| compound | space group | case | measured | theory | remark | result |
|---|---|---|---|---|---|---|
| Bi2Ir | C2/m, #12 | - | - | GGA-PBEsol | - | density of states within about 0.2 eV of the Fermi level 0.505 states/eV per atom |
| SnAu2BaS4 | I222, #23 | - | - | mTASK | - | calculated band gap 2.39 eV |
| ScSbTe | I4/mmm, #139 | Se_Te defect, 1 in 10 | - | GGA-PBEsol | - | substitution energy -0.38 eV |
| CuK2O2 (110) | I4/mmm, #139 | 10.9 Å film | - | PBEsol+U | doubtful: it includes the strain energy of another functional's geometry | surface energy 0.18 J/m2 |
| MnKCl3 | P21/m, #11 | - | MnKCl3 (phase not stated): formation enthalpy -223.4 kcal/mol (298 K, solution calorimetry) | GGA-PBEsol | not the ground state | formation energy -1.43 eV/atom |
| VNb4Si3 | C2/c, #15 | Va_V× defect, 32-atom cell | - | rev-vdW-DF2 | - | density of states within about 0.4 eV of the Fermi level 0.642 states/eV per atom |
| KSr2RuO5 | Immm | - | - | GGA-PBEsol | not the ground state | net magnetic moment 0.27 μB/atom |
| ZrGeO4 (101) | I41/a, #88 | 13.3 Å film | - | GGA-PBEsol | - | ionization energy 6.13 eV |
| V2ScB6 | P6/mmm, #191 | Nb_V defect, 1 in 12 | - | r2SCAN meta-GGA | - | substitution energy -0.15 eV |
| NiCu2 | P-3m1 | (0001) surface, 18.4 Å film | - | HSE06 hybrid DFT | - | work function 4.67 eV |
| Bi2Ag2O2SSe | P4mm, #99 | Pb_Bi defect (site 2 of 2), 1 in 8 | - | vdW-DF2 | doubtful: it includes the strain energy of another functional's geometry | substitution energy -0.03 eV |
| PbGe2Br6 | R-3m, #166 | Ge_Pb× defect, 36-atom cell, from the pure elements | - | r2SCAN+rVV10 | doubtful: the cells may differ in a second way, such as a distortion that only some of them made, so their differences needn't come from the stated change | formation energy 1.20 eV |
| C40 CrSi2 | - | Pd_Si defect, 1 in 18 | - | HSE06 hybrid DFT | doubtful: it includes the strain energy of another functional's geometry | substitution energy 2.03 eV |
| Ag2Cu3Ni6Ir | Immm, #71 | - | - | r2SCAN meta-GGA | - | calculated band gap 0.00 eV |
| Pt3Se4 | R-3m, #166 | N_i× defect, 28-atom cell | - | GFN1-xTB (tight binding) | - | density of states within about 0.4 eV of the Fermi level 0.434 states/eV per atom |
| zinc-blende CuCl | F-43m | - | volume 19.90 Å³/atom (diffraction) | DFT-LDA | - | volume 18.1 Å³/atom |
| SrAuAg2 | R3m | (11-20) surface, 7.0 Å film | - | GGA-PBEsol | - | surface energy 0.83 J/m2 |
| MnCu4S5 | I-4 | (100) surface, 4.0 Å film | - | GGA-PBEsol | - | surface energy 0.51 J/m2 |
| Zr2HfS3Te3 | P1, #1 | Se_S defect (next to 2 Hf and 1 Zr), 1 in 12 | - | HSE06+D3(BJ) | - | density of states within about 0.4 eV of the Fermi level 0.120 states/eV per atom |
| IrTa | Pmma, #51 | Ti_Ir defect (site 1 of 2), 1 in 12 | - | r2SCAN meta-GGA | - | substitution energy 1.40 eV |
| K2ZnF4 | I4/mmm | (100) surface, 10.2 Å film | - | HSE06 hybrid DFT | - | mean distance to the nearest neighbour 2.195 Å; distance between the film's outermost nuclei 8.344 Å; shortest distance between two atoms 1.967 Å |
| Sn3Al4La2Si | Amm2, #38 | - | - | mBEEF | - | density of states within about 0.4 eV of the Fermi level 0.568 states/eV per atom |
| Fe3PtNi2 | - | (110) film, about 7 Å thick (on the ordered crystal's own axes), with W for the outermost Fe | - | GGA-PBEsol | - | net magnetic moment 0.42 μB/atom |
| Ag4Ti | I4/m, #87 | - | - | r2SCAN+SOC | doubtful: it includes the strain energy of another functional's geometry | formation energy 0.06 eV/atom |